First-principles data

DFT (r2SCAN) run on GaMoRh6 in P4/mmm, #123, +2.4% uniaxial strain parallel to [100] (remark: doubtful) finished: energy relative to the unstrained structure = 8.689 meV atom⁻¹
DFT (r2SCAN) run on Fe7Re6 in R-3m finished: net magnetization = 1.0 μ_B/atom
TASK run on HfIrSi in P-62m, on the lattice of TiIrSi finished: computed band-gap energy = 0.0 eV; vs measured: unstrained HfIrSi (C37 (Co2Si type), Pnma): band gap = 0 eV (a metal, no gap)
SCAN+rVV10 run on C3Si2 in Imma finished: average volume per atom = 10 Å3/atom
hybrid DFT (HSE06) run on Rh4NiSi2 in R-3m finished: lowest zone-center optical phonon frequency (negative if imaginary) = 143.0 1/cm
hybrid DFT (HSE06) run on Cu5Fe3 in P2/m, #10 finished: computed band-gap energy = 0.0 eV
DFT-PBEsol run on Ba3HfO9Sc2 in P-3m1, #164, +0.5% biaxial strain parallel to (0001) finished: average DOS within approximately ±0.4 eV of the Fermi level = 0.799 states/eV per atom, energy relative to the unstrained structure = 0.430 meV atom⁻¹, direction-averaged in-plane stress σip (positive for tension) = 1.141 GPa
GAM run on Co4NiRh3 in P4mm, #99, -1.5% uniaxial strain parallel to [110] finished: average DOS within approximately ±0.2 eV of the Fermi level = 1.232 states/eV per atom, spin polarisation near the Fermi level = -41.78 %, highest spin moment of any atom = 1.917 μB
r2SCAN+D3(BJ) run on BrIrTe in C2/m, #12 (remark: doubtful) finished: average volume per atom = 25 Å3/atom
DFT (r2SCAN) run on GaB5P6 in P3m1, -3% biaxial strain in the (10-10) plane finished: average volume per atom = 12 Å3/atom
DFT (r2SCAN) run on GaLu2Si2 in Immm, #71 finished: calculated density = 8.332 g cm⁻³, average nearest-neighbour interatomic distance = 2.636 angstrom, unit-cell parameter a = 3.942 angstrom, unit-cell parameter b = 5.797 angstrom, cell parameter along the c axis = 8.300 angstrom, mean distance between the gallium site and the 4 closest atoms = 2.611 angstrom
DFT (r2SCAN) run on Y3IrO in R-3c finished: average DOS within approximately ±0.2 eV of the Fermi level = 0.801 states/eV per atom
hybrid DFT (HSE06) run on Ru2AgCu3 in Amm2 finished: lowest zone-center optical phonon frequency (negative if imaginary) = 43.52 1/cm
PET-MAD-S 1.6 (machine-learned potential) run on AlO6Y3 in R3, #146, pressure: 9 GPa finished: average volume per atom = 12 Å3/atom
DFT-PBEsol run on Cu2MnZn in P4/mmm, #123, -1.5% biaxial strain parallel to (001) finished: average DOS within approximately ±0.4 eV of the Fermi level = 0.662 states/eV per atom, highest spin moment of any atom = 3.067 μB, energy relative to the unstrained structure = 1.046 meV atom⁻¹, direction-averaged in-plane stress σip (positive for tension) = -0.672 GPa
DFT-PBEsol run on MoPd8 in I4/mmm, #139, +0.75% biaxial strain parallel to (001) finished: energy relative to the unstrained structure = 1.133 meV atom⁻¹, direction-averaged in-plane stress σip (positive for tension) = 1.595 GPa
DFT (LDA) run on tetragonal O3SnSr, pressure: 6 GPa finished: photon energy at which the absorption coefficient reaches 10 μm⁻¹ = 3.934 eV, optical reflectivity at a wavelength of 589 nm = 13.19 %, refractive index at 589 nm = 2.140, absorption index k at 589 nm = 0.000, refractive index at 193 nm = 2.644, absorption index k at 193 nm = 0.535
DFT-PBEsol run on InTi2 in Cmcm, #63 finished: enthalpy of formation = -0.2 eV/atom
PBEsol+DMFT run on Fe3MnSn4 in R3, #146 finished: largest local d moment surviving at long times in the paramagnet = 2.656 μB, maximum equal-time d-shell moment = 3.018 μB
r2SCAN+rVV10 run on I3OW in C2/m, #12, cell parameters taken from WOBr3 finished: average nearest-neighbour interatomic distance = 2.343 angstrom, mean first-shell distance at the I site = 2.680 angstrom
DFT (r2SCAN) run on Li7Rh in Fm-3m, #225, applied [001]–[110] shear of +1.12% finished: average DOS within approximately ±0.2 eV of the Fermi level = 0.374 states/eV per atom, energy relative to the unstrained structure = 0.322 meV atom⁻¹, τ_shear = 0.226 GPa
ωB97X run on C8H18N2S4 in C2/m finished: computed direct gap Eg,dir = 7.783 eV
MN15-L run on Hf2Sn in I4/mmm, +1.5% biaxial strain in the (001) plane finished: Fermi-surface average of vF = 3.527 10⁵ m/s
DFT (r2SCAN) run on FeIn4Sc2Sn2 in I4/mmm, #139 finished: average volume per atom = 22 Å3/atom
DFT (r2SCAN) run on In2O7Si2 in C2/m, #12, +1.6% axial strain along [001] at fixed cross-section finished: computed band-gap energy = 3.5 eV
PET-OMat-S+D3(BJ) (machine-learned potential) run on Se in R-3, #148, pressure: 1.5 GPa finished: average volume per atom = 24 Å3/atom; vs measured: Se (R-3) at ambient pressure: volume = 27.51 Å³/atom (diffraction)
DFT (r2SCAN) run on Ta2Ir5Mn in Amm2 finished: net magnetization = 0.4 μ_B/atom
HSE06+D3(BJ) run on C4Te6 in P21/c finished: computed direct gap Eg,dir = 0.938 eV, direction-averaged hole mass mh (harmonic mean) = 0.669 m0
PBEsol+DMFT run on CoCu6Pt in P-6m2, #187, cell parameters taken from CoPtNi6 finished: largest local d moment surviving at long times in the paramagnet = 1.291 μB, maximum equal-time d-shell moment = 1.680 μB, m*/m_band = 3.177
PET-OMat-S (machine-learned potential) run on Ru3Co4Sn2 in P-3m1 (remark: not the ground state) finished: average volume per atom = 14 Å3/atom
optPBE-vdW run on Ca8CdSnZn6 in Cmmm, #65 finished: average DOS within approximately ±0.4 eV of the Fermi level = 0.602 states/eV per atom
DFT (r2SCAN) run on Ag5Y in C2/m, #12 finished: calculated density = 9.001 g cm⁻³, average nearest-neighbour interatomic distance = 2.936 angstrom, unit-cell parameter a = 9.455 angstrom, unit-cell parameter b = 4.109 angstrom, cell parameter along the c axis = 6.248 angstrom, lattice parameter β (conventional cell) = 107.2 °